{"compound": "SbGaSe2Te", "space_group": "R3m", "method": "rev-vdW-DF2", "formation energy [eV/atom]": -0.25}
{"compound": "HgAsP", "space_group": "R3m", "method": "r²SCAN", "remark": "doubtful: it includes the strain energy of another functional's geometry", "formation energy [eV/atom]": 0.06}
{"compound": "Zr₂Al", "space_group": "Cmcm", "method": "PBEsol", "formation energy [eV/atom]": -0.31}
{"compound": "Sc2TeS", "space_group": "R3m", "method": "r²SCAN", "formation energy [eV/atom]": -1.73}
{"compound": "Co₄CuAg", "space_group": "P4/nmm", "system": "2 + 2 superlattice", "method": "SevenNet-0 (machine-learned potential)", "remark": "doubtful: it relaxed to a cell whose proportions differ from the given one's by over 8%", "formation energy [eV/atom]": 0.13}
{"compound": "Mg2Co2Ga3", "space_group": "C2/m", "method": "r²SCAN", "formation energy [eV/atom]": -0.16}
{"compound": "A15 trimolybdenum silicide", "method": "vdW-DF3-opt1", "formation energy [eV/atom]": -0.32, "measured": "formation enthalpy = -125.2 kJ/mol (298 K, combustion calorimetry)"}
{"compound": "MgCdZnHgSe₄", "space_group": "Pmm2", "system": "1 + 1 superlattice", "method": "OFR2", "remark": "doubtful: it includes the strain energy of another functional's geometry", "formation energy [eV/atom]": -0.72}